First-principles data

Q: What does DFT (LDA) give for a neutral As vacancy in zinc-blende GaAs (F-43m) (32-atom cell, As-rich)?
A: The E_f is 3.4 eV.

Q: What does DFT (PBEsol) give for a CoAgCu3(010) slab (Imm2) (7.2-Å-thick slab)?
A: The WF is 4.5 eV.

Task: estimate the MACE-MPA-0 (machine-learned potential) result for a NaPb(110) slab (P4/mmm) (9.5-Å-thick slab).
Answer: surface energy γ 0.3 J/m2

Task: estimate the PET-OMAD-S (machine-learned potential) result for Al10As2Sb5P3 (Pm).
Answer: VRH shear modulus G 32.17 GPa, isotropic Young's modulus in the Voigt–Reuss–Hill (VRH) scheme 82.21 GPa, maximum phonon frequency at Γ (simulation cell) 415.2 cm⁻¹ and energy relative to the composition-weighted average of Al5AsSb4 and Al5AsP4 in their R3m forms 25.43 meV per atom

Q: What does DFT (PBE) give for a neutral Te vacancy (site 4 of 7) in GeBiSb3Te7 (P3m1) (36-atom cell, from the pure elements) (remark: doubtful: it includes the strain energy of another functional's geometry)?
A: The E_f is 1.8 eV.

Task: estimate the vdW-DF-C09 result for zinc-blende BP (F-43m).
Answer: computed band gap 1.3 eV
In the lab, it shows a band gap of 1.97 eV (zinc blende, single crystal, 298 K, indirect, electroluminescence).

Q: What does DFT (r2SCAN) give for a neutral Si-on-Fe antisite (next to 6 Fe, 1 Ge and 6 Si) in Fe4Si3Ge (R3) (32-atom cell) (remark: doubtful: the moment doesn't fit the electron count, so bands are partly filled on this k-mesh)?
A: The total spin magnetic moment of the cell is 10.53 μ_B and the maximum local spin moment is 1.568 μ_B.

Q: What does DFT (LDA) give for a TiTaWMo(010) slab (Cmm2) (9.1-Å-thick slab)?
A: The WF is 4.9 eV.

Q: What does PBE+D3(BJ) give for a neutral S interstitial in Mo2SSe3 (P3m1) (24-atom cell)?
A: The maximum host-atom displacement is 1.429 Å.

Q: What does HSEsol give for CdNiCl4 (C2/m)?
A: The maximum local spin moment is 1.688 μ_B.

Task: estimate the MACE-MPA-0 (machine-learned potential) result for Sb substituting for Si (site 2 of 2) in GeSi3O8 (P-4) (1 in 6).
Answer: ΔE_sub 5.8 eV

Task: estimate the PBE+D3(BJ) result for a nanosheet of TiSnSe4 (P2/m) (number of layers: 1).
Answer: energy of cleavage 0.4 J/m2

Q: What does DFT (PBE) give for LuZrPt2Au2 (Cm)?
A: The N(E) within ~0.4 eV of EF is 0.377 states/eV per atom.

Task: estimate the DFT (PBE) result for Br substituting for S (Br_S) (next to 6 Mg) in Cd4Mg2S3Se3 (P-3m1) (substituted fraction x = 1/9).
Answer: a-axis length 3.938 Å, lattice parameter c 19.39 Å, average bond length at the dopant site (6 nearest neighbors) 2.938 Å and lattice volume change on a per-atom basis 2.172 %

Task: estimate the DFT (PBEsol) result for AgP2 (P2_1/c).
Answer: separation of the closest pair of atoms 2.195 Å

Q: What does DFT (PBEsol) give for ScInGa2O6 (R3)?
A: The static k value is 16.

Q: What does DFT (LDA) give for LaNi2P2 (I4/mmm)?
A: The N(E) within ~0.2 eV of EF is 0.408 states/eV per atom.

Task: estimate the DFT (r2SCAN) result for a neutral Co vacancy (next to 8 Fe, 3 Ni and 1 Pd) in Fe6Co3PdNi2 (Cmmm) (24-atom cell).
Answer: N(E) within ~0.4 eV of EF 0.756 states/eV per atom, spin polarisation in the vicinity of the Fermi level -64.97 %, total spin magnetic moment of the cell 46.2 μ_B and maximum local spin moment 2.993 μ_B

Q: What does TPSS give for Li4AgInSn2 (R-3m)?
A: The N(E) within ~0.4 eV of EF is 0.276 states/eV per atom.

Task: estimate the DFT (PBEsol) result for Nb substituting for Mo (Nb_Mo) in wulfenite (PbMoO4) (I4_1/a) (substituted fraction x = 1/4).
Answer: ΔE_sub -0.2 eV

Q: What does DFT (LDA) give for a beta-MoSi2(11-20) slab (3.8-Å-thick slab)?
A: The computed band gap is 0.0 eV.

Task: estimate the PBE0@PBE result for KO3Cl phase II.
Answer: computed largest energy gap near the Fermi level 7.512 eV and computed gap between the highest occupied and lowest unoccupied levels 7.512 eV
As measured, KO3Cl (P21/m) has a band gap of 8.0 eV (reflection and photoemission yield spectra).

Task: estimate the DFT (PBEsol) result for a BiSb(001) slab (P2/m) (19.2-Å-thick slab).
Answer: average nearest-neighbor distance 2.949 Å, vertical distance between the film's topmost and bottommost nuclei 15.83 Å and separation of the closest pair of atoms 2.872 Å

Task: estimate the rSCAN result for N substituting for C (next to 4 Si) in TiSi2C3 (P63mc) (16.7% N) (remark: doubtful).
Answer: total spin magnetic moment of the cell 0.235 μ_B and maximum local spin moment 0.217 μ_B

Q: What does DFT (r2SCAN) give for rock salt ScP?
A: The a-axis length is 5.324 Å, the volumetric mass density is 3.341 g/cm³, the average nearest-neighbor distance is 2.662 Å and the mean P–neighbor distance (6 nearest neighbors) is 2.662 Å.
Measurements on it find a = 5.312 Å (diffraction) and a density of 3.365 g/cm³ (NaCl type, powder, x-ray density).

Q: What does DFT (PBE) give for a monoclinic ZrO2(001) slab (7.8-Å-thick slab) (remark: doubtful: it includes the strain energy of another functional's geometry)?
A: The surface energy γ is 1.2 J/m2.
As measured, ZrO2 (monoclinic, P21/c) has a mean surface energy of 1.9 J/m² (surface enthalpy, derived from experimental data).

Task: estimate the DFT (r2SCAN) result for a neutral H interstitial (H_i) in TiVO4 (Cmmm) (relative to the pure elements, supercell of 24 atoms) (remark: doubtful: it includes the strain energy of another functional's geometry).
Answer: E_f -0.2 eV

Task: estimate the DFT (PBE) result for the (11-20) surface of Li2MgSnGe2 (R3m) (9.0 Å film) (remark: doubtful).
Answer: WF 3.9 eV

Task: estimate the PET-OMat-S (machine-learned potential) result for a TiPtCuAl3(010) slab (Amm2) (7.4-Å-thick slab).
Answer: surface energy γ 1.7 J/m2

Task: estimate the HSE06@PBE result for a sheet of WMoS2Se2 (Cm) (2 layers) (remark: doubtful).
Answer: CBM depth below vacuum 3.6 eV

Task: estimate the r2SCAN+rVV10 result for a Fe2S3(0001) slab (R-3c) (9.1-Å-thick slab) (remark: doubtful).
Answer: computed band gap 0.0 eV

Task: estimate the DFT (r2SCAN) result for the (001) surface of TiCu2 (Cmcm) (8.7 Å film).
Answer: surface energy γ 1.8 J/m2